Computed values

TaAs (space group I41md), (001) plane strained biaxially by -0.75% by DFT (LDA) (remark: without LO-TO splitting) -> highest-frequency Γ mode without LO–TO splitting 268 cm-1 [observed: unstrained TaAs (non-centrosymmetric body-centred tetragonal, I41md): highest zone-centre phonon = 260.9 cm⁻¹ (single crystal, 300 K, polarized Raman scattering)]
MgPbZnS3 (space group P3m1) by HSE03 -> theoretical minimum direct band gap 2.190 eV